Simulation summary

According to CHGNet 0.3.0 (machine-learned potential), trigonal ordered Hf0.5Ti1.5NbN3 (space group P3m1) has a volume per atom of 10 Å^3/atom.
According to PBE, rhombohedral RbLuSe2 (space group R-3m) (ε_[0001] = +1.5%, uniaxial) has an avg. transverse strain εT of -0.312 %.
According to PBE, monoclinic TiSiO4 (space group P2) ((010) plane strained biaxially by +3%) (remark: doubtful) has a conduction-band effective mass of 6.22 m_0.
At the PBE level, TiCoNiAl (space group P4mm) shows an enthalpy of formation of -0.5 eV per atom.
At the PBE level, a two-dimensional (2D) nanosheet of GaAsP2 (+1.5% uniaxial strain along the shortest lattice vector) (remark: doubtful) shows an EA of 5.3 eV.
According to PBEsol, hexagonal LaRu3Si2 (space group P6/mmm) has a density of electronic states g(E) within roughly 0.2 eV on either side of the Fermi level of 0.916 states/eV per atom.
At the PBEsol level, beta-Nb2N (space group P-31m) shows an enthalpy of formation of -1.1 eV per atom. Experiment gives it a formation enthalpy of -255.6 kJ/mol (298.15 K, combustion bomb calorimetry).
At the PET-OMAD-S+D3(BJ) (machine-learned potential) level, tetragonal ordered AlP0.5As0.5 (space group P-4m2) (at the lattice parameters of Ga2PAs) shows a G_VRH of 37.82 GPa, a modulus of elasticity (Hill average) of 98.80 GPa, an elastic stiffness coefficient c11 of 145.2 GPa, an elastic stiffness coefficient c12 of 41.35 GPa, an elastic stiffness coefficient c13 of 68.51 GPa and an elastic stiffness coefficient c33 of 117.5 GPa.
At the HSE06@PBE level, rhombohedral MgI2 (space group R-3m) ((0001) plane strained biaxially by -1.6%) shows a calculated direct gap Eg,dir of 4.621 eV.
At the rSCAN level, rhombohedral SnBiSbS4 (space group R3m) shows a conduction-band effective mass of 0.26 m_0.
At the PBEsol level, tetragonal Sc3Si2N3O4 (space group I-4m2) shows an enthalpy of formation of -2.3 eV per atom.
According to PBEsol, Ti3Ta2Ru4Cu (space group P4mm) (+0.8% biaxial strain in the (001) plane) has an a-axis length of 3.080 angstrom, a lattice constant c of 15.50 angstrom, a D_calc of 10.99 g cm⁻³, an average nearest-neighbor distance ⟨dNN⟩ of 2.650 angstrom, a shortest Ru nearest-neighbour distance of 2.626 angstrom and a longest Ru–neighbour distance in the first coordination sphere of 3.395 angstrom.
At the MACE-MPA-0 (machine-learned potential) level, monoclinic Pb3ZrTi2O9 (space group Pm) ([100], [010] shear strain component = +1.5%) shows a total energy per atom referenced to zero strain of 0.519 meV/atom and a shear component of the stress tensor of 0.755 GPa.
According to LDA (VWN), MgCd2ZnTe4 (space group Pmmm) (at 3 GPa) has a density of electronic states g(E) within roughly 0.2 eV on either side of the Fermi level of 0.387 states/eV per atom.
According to r2SCAN, trigonal ordered Ga0.5Al0.5As (space group P-3m1) (remark: without LO-TO splitting) has a highest phonon wavenumber at q = 0 (without LO–TO splitting) of 285 1/cm.
According to GFN1-xTB (tight binding), Ga3AlN4 (space group Amm2) (+2% uniaxial strain along [010]) has a volume per atom of 13 Å^3/atom.
According to MACE-MPA-0+D3(BJ) (machine-learned potential), tetragonal ordered Ba0.5Ca0.5ZrO3 (space group I-42m) has a volume per atom of 14 Å^3/atom.
According to HSE06, trigonal FeAlNP (space group P3m1) (remark: not the ground state) has a calculated bandgap of 0.0 eV.
According to PBEsol, cubic HfSi5N8 (space group F-43m) has a volume per atom of 9 Å^3/atom.
At the r2SCAN level, monoclinic LaNbO4 (space group P21) (remark: doubtful: it includes the strain energy of another functional's geometry) shows an enthalpy of formation of -3.3 eV per atom.
According to GFN1-xTB (tight binding), monoclinic Ga5AlP4As2 (space group Cm) ((100) plane strained biaxially by -3%) has a total energy per atom referenced to zero strain of 13.53 meV/atom and a mean in-plane stress σ∥ (positive = tensile) of -3.322 GPa.
At the PBE level, trigonal CuCd2Zn3O6 (space group P3m1) shows a volume per atom of 14 Å^3/atom.
According to rev-vdW-DF2, trigonal WSSe (space group P-3m1) (P-3m1 configuration, 10% heteroatomic pairs) has a volume per atom of 19 Å^3/atom.
At the rev-vdW-DF2 level, hexagonal ReWSe2Te2 (space group P-6m2) shows a volume per atom of 23 Å^3/atom.
According to PBEsol, orthorhombic LiCuVO4 ((010) plane strained biaxially by -1.5%) (remark: doubtful) has a mean in-plane stress σ∥ (positive = tensile) of -2.970 GPa.
At the HSE06@PBE level, orthorhombic ordered Cd0.25Zn0.75Te (space group Amm2) shows a calculated direct gap Eg,dir of 1.627 eV.
At the r2SCAN level, monoclinic MgCd2Se3 (space group P21) shows a directional harmonic mean hole mass ⟨1/mh*⟩⁻¹ of 0.418 m_0.
According to PBE, rhombohedral BiAsSe2Te (space group R3m) (at the lattice parameters of BiSbSe2Te) has a calculated direct gap Eg,dir of 0.440 eV.
At the WC level, orthorhombic TiTaNbAl9 (space group Fmm2) ([001], [010] shear strain component = +4.5%) shows a density of electronic states g(E) within roughly 0.4 eV on either side of the Fermi level of 0.272 states/eV per atom.
According to PBEsol, a two-dimensional (2D) nanosheet of MoSeTe (+1% in-plane biaxial strain) (remark: doubtful) has an EA of 4.3 eV.
According to PBEsol, hexagonal HfSn5O6 (space group P-6) has a D_calc of 7.577 g cm⁻³, an average nearest-neighbor distance ⟨dNN⟩ of 2.279 angstrom, an a-axis length of 5.546 angstrom, a lattice constant c of 7.142 angstrom and a Sn-site bond distance averaged over the first neighbor shell of 2.562 angstrom.
At the r2SCAN level, NbW3C2N2 (space group Pmm2) shows a density of electronic states g(E) within roughly 0.2 eV on either side of the Fermi level of 0.196 states/eV per atom.